Simulation summary

Crystal  Space group  Case  experiment  Functional  Remark  Atomic volume [Å³/atom]
AlGaSe3  Cmc2_1  -  -  rev-vdW-DF2  -  23.6
Mo3Co4Ni5  P4/mmm  -0.75% uniaxial strain along [110]  -  PET-OMat-S (machine-learned potential)  -  11.7
GaAg8  I4/mmm  -  -  GFN1-xTB (tight binding)  -  18.7
Ga2CaSe2Te2  Cccm  (001) biaxial strain, ε = +2.4%  -  PET-OMAD-S (machine-learned potential)  -  28.4
SnCaSr4S6  C2/m  -  -  DFT-LDA  -  24.8
Cu3Au-type SnNi3  -  -1.2% [001] uniaxial strain  unstrained SnNi3 (Pm-3m): volume 13.03 Å³/atom (diffraction)  PET-OMat-S (machine-learned potential)  -  12.9
C6H16Al2Cl4N2  P-1  -  -  PET-OMAD-S+D3(BJ) (machine-learned potential)  -  10.7
NiK2Cl4  I4/mmm  -  -  DFT-LDA  doubtful  22.4
C14H10P2  P2_1/c  -  -  r2SCAN+D3(BJ)  -  11.0
Ta2TiGeC4  R3m  -  -  r²SCAN  -  10.8
CdMgSe2  Amm2  (100) biaxial strain, ε = +0.5%  -  GGA-PBEsol  -  28.3
Ni5Co4Cu3  Pmm2  pressure: 20 GPa  -  EAM (force field)  -  10.2
Mg2Fe2OTe3  P-4m2  parallel spins  -  GGA-PBEsol  -  22.1
ScInAl2N4  P4/mmm  -  -  SCAN  -  10.4
Ti4GeN2  Cmcm  +3% uniaxial strain along [100]  -  GGA-PBEsol  -  12.2
Cd3S2Te  Cm  -  -  PET-OMat-S (machine-learned potential)  -  29.3